Calculated properties

rhombohedral TiIr<sub>2</sub>RhAl<sub>4</sub>(11-20) surface (space group R-3m, #166), 10.7 Å thick film by DFT (LDA) (remark: not the ground state) => E<sub>vac</sub> − E<sub>F</sub> 4.60 eV
monoclinic Ni<sub>5</sub>Co<sub>3</sub>Cu<sub>3</sub> (space group Cm, #8) by mBEEF (remark: doubtful: it includes the strain energy of another functional's geometry) => enthalpy of formation 0.04 eV/atom
orthorhombic CsHg<sub>2</sub>GaSe<sub>4</sub>(010) surface (space group I222, #23), 12.4 Å thick film by hybrid DFT (HSE06) => electron affinity (EA) 3.64 eV
hexagonal Sc<sub>2</sub>HfB<sub>6</sub> (space group P6/mmm, #191) by DFT (r2SCAN) => DOS near E<sub>F</sub> (about ±0.2 eV) 0.234 states/eV per atom
tetragonal Ca<sub>2</sub>LaAu<sub>2</sub>(100) surface (space group P4/mbm, #127), 11.8 Å thick film by DFT-PBEsol (remark: doubtful) => DOS near E<sub>F</sub> (about ±0.2 eV) 0.773 states/eV per atom
orthorhombic BaHg<sub>2</sub> (space group Imma, #74) by hybrid DFT (HSE06) => DOS near E<sub>F</sub> (about ±0.4 eV) 0.641 states/eV per atom
tetragonal RbKMgH<sub>4</sub>(100) surface (space group I4mm, #107), 4.1 Å thick film by r2SCAN+rVV10 => computed direct band gap 3.294 eV
La2Pt4AlSi3 (space group C222), neutral Pt vacancy (site 3 of 3), 30-atom cell, from the pure elements by DFT (r2SCAN) => defect formation enthalpy ΔH<sub>f</sub> 3.47 eV
LaZn2GaGe (space group Imm2) by SG4 => DOS near E<sub>F</sub> (about ±0.2 eV) 0.288 states/eV per atom
tetragonal Hf<sub>5</sub>MoRu<sub>4</sub>(101) surface (space group P4/mmm, #123), 6.3 Å thick film by hybrid DFT (HSE06) => E<sub>vac</sub> − E<sub>F</sub> 3.66 eV
monoclinic Pb<sub>2</sub>Ti<sub>4</sub>O<sub>9</sub>F<sub>2</sub> (space group C2/m, #12) by hybrid DFT (HSE06) => computed maximum bandgap in the neighbourhood of the Fermi energy 3.743 eV, computed ε(lowest unoccupied) − ε(highest occupied) 3.743 eV; vs experiment: band gap 3.0 eV (powder, UV-visible diffuse reflectance)
monoclinic Sr<sub>2</sub>Bi<sub>3</sub> (space group C2/m, #12), silver-for-bismuth substitution (9-fold site), 1/15 substitution by hybrid DFT (HSE06) (remark: doubtful: it includes the strain energy of another functional's geometry) => substitutional energy 0.11 eV